First-principles data

In3Al3AsSb5 [Pmm2], +1% biaxial strain in the (001) plane / r2SCAN meta-GGA / a-axis lattice constant: 4.479 angstrom / lattice parameter b: 4.496 angstrom / cell length c: 18.64 angstrom / ρ_calc: 4.907 g/cc / average nearest-neighbor distance ⟨dNN⟩: 2.689 angstrom / minimum first-shell distance around Sb: 2.683 angstrom
GaAl₄N₅ [R3m] / DFT (PBE) / a-axis lattice constant: 3.136 angstrom / cell length c: 38.41 angstrom / ρ_calc: 3.773 g/cc / average nearest-neighbor distance ⟨dNN⟩: 1.910 angstrom
GaAlN₂ [R3m], +3% biaxial strain in the (0001) plane / DFT (PBE) / a-axis lattice constant: 3.259 angstrom / cell length c: 15.34 angstrom / ρ_calc: 4.404 g/cc / average nearest-neighbor distance ⟨dNN⟩: 1.938 angstrom / minimum first-shell distance around Ga: 1.985 angstrom / maximum distance from Ga to its first-shell neighbors: 1.993 angstrom
TiMoS2Se2 [P3m1], +1% uniaxial strain along [11-20] / PBE+D3(BJ) / a-axis lattice constant: 3.289 angstrom / cell length c: 24.32 angstrom / ρ_calc: 5.301 g/cc / average nearest-neighbor distance ⟨dNN⟩: 2.462 angstrom / minimum first-shell distance around S: 2.396 angstrom / maximum distance from S to its first-shell neighbors: 2.429 angstrom
InGaSSe [P-6m2], +2% biaxial strain in the (0001) plane / PBE+D3(BJ) / a-axis lattice constant: 3.881 angstrom / cell length c: 15.80 angstrom / ρ_calc: 4.763 g/cc / average nearest-neighbor distance ⟨dNN⟩: 2.529 angstrom / minimum first-shell distance around In: 2.627 angstrom / maximum distance from In to its first-shell neighbors: 2.783 angstrom
PdNiSi2 [Pmn21] / DFT (PBE) / a-axis lattice constant: 3.415 angstrom / lattice parameter b: 5.428 angstrom / cell length c: 5.918 angstrom / ρ_calc: 6.699 g/cc / average nearest-neighbor distance ⟨dNN⟩: 2.357 angstrom / minimum first-shell distance around Ni: 2.359 angstrom
GaAlN₂O₈ [C2], +0.8% biaxial strain in the (001) plane / DFT (PBE) / a-axis lattice constant: 6.283 angstrom / lattice parameter b: 6.508 angstrom / cell length c: 6.582 angstrom / ρ_calc: 3.119 g/cc / average nearest-neighbor distance ⟨dNN⟩: 1.458 angstrom / minimum first-shell distance around Ga: 1.871 angstrom
Ni4HfZrSi4 [Cmmm], +1% uniaxial strain along [010] / DFT (PBEsol) / a-axis lattice constant: 5.247 angstrom / lattice parameter b: 9.709 angstrom / cell length c: 5.243 angstrom / ρ_calc: 7.670 g/cc / average nearest-neighbor distance ⟨dNN⟩: 2.371 angstrom / minimum first-shell distance around Zr: 2.864 angstrom
CoNiSi2 [Pmc21] / DFT (PBEsol) / a-axis lattice constant: 3.106 angstrom / lattice parameter b: 5.751 angstrom / cell length c: 5.191 angstrom / ρ_calc: 6.224 g/cc / average nearest-neighbor distance ⟨dNN⟩: 2.256 angstrom / minimum first-shell distance around Ni: 2.277 angstrom
MnNi₃ [Pm-3m] / DFT-LDA / a-axis lattice constant: 3.456 angstrom / ρ_calc: 9.291 g/cc / average nearest-neighbor distance ⟨dNN⟩: 2.444 angstrom / minimum first-shell distance around Ni: 2.444 angstrom / maximum distance from Ni to its first-shell neighbors: 2.444 angstrom; vs experiment: a = 3.59 Å (295 K)
Al4N3F3 [C2], -2% biaxial strain in the (001) plane / DFT (PBE) / a-axis lattice constant: 9.287 angstrom / lattice parameter b: 4.543 angstrom / cell length c: 5.263 angstrom / ρ_calc: 3.543 g/cc / average nearest-neighbor distance ⟨dNN⟩: 1.877 angstrom / minimum first-shell distance around Al: 1.837 angstrom
Sr₂InTaO₆ [P4/mmm] / DFT (PBE) / a-axis lattice constant: 4.108 angstrom / cell length c: 8.377 angstrom / ρ_calc: 6.661 g/cc / average nearest-neighbor distance ⟨dNN⟩: 2.166 angstrom / min. NN distance for In: 2.054 angstrom
H₂CdO₂ [Cm], -1% uniaxial strain along [100] / DFT (PBEsol) / a-axis lattice constant: 6.511 angstrom / lattice parameter b: 10.07 angstrom / cell length c: 3.431 angstrom / ρ_calc: 4.965 g/cc / average nearest-neighbor distance ⟨dNN⟩: 1.249 angstrom / maximum distance from O to its first-shell neighbors: 1.015 angstrom; vs experiment: H2CdO2 (Cm): b = 10.223 Å (X-ray diffraction, on the paper's own axes); unstrained H2CdO2 (γ, monoclinic Im, Cm): density 4.81 g/cm³ (powder, directly measured density, not X-ray)
Mg₃Cd₄SeTe₆ [Cm], +1% biaxial strain in the (001) plane / DFT (PBEsol) / a-axis lattice constant: 15.13 angstrom / lattice parameter b: 4.575 angstrom / cell length c: 13.36 angstrom / ρ_calc: 4.929 g/cc / average nearest-neighbor distance ⟨dNN⟩: 2.742 angstrom / minimum first-shell distance around Cd: 2.654 angstrom
In8P7As [R3], -1.2% uniaxial strain along [0001] / r2SCAN meta-GGA / a-axis lattice constant: 10.30 angstrom / cell length c: 12.40 angstrom / ρ_calc: 5.293 g/cc / average nearest-neighbor distance ⟨dNN⟩: 2.535 angstrom / minimum first-shell distance around As: 2.594 angstrom / maximum distance from As to its first-shell neighbors: 2.679 angstrom
cubic perovskite PbTiO₃, at 8 GPa / DFT (PBE) / a-axis lattice constant: 3.912 angstrom / ρ_calc: 8.408 g/cc / average nearest-neighbor distance ⟨dNN⟩: 2.118 angstrom / minimum first-shell distance around O: 1.956 angstrom / maximum distance from O to its first-shell neighbors: 1.956 angstrom / dilatation ΔV/V: -4.139 %; vs experiment: PbTiO3 (cubic perovskite, Pm-3m) at ambient pressure: a = 3.964 Å (cubic phase); PbTiO3 (macedonite, tetragonal perovskite, P4mm) at ambient pressure: density 7.82 g/cm³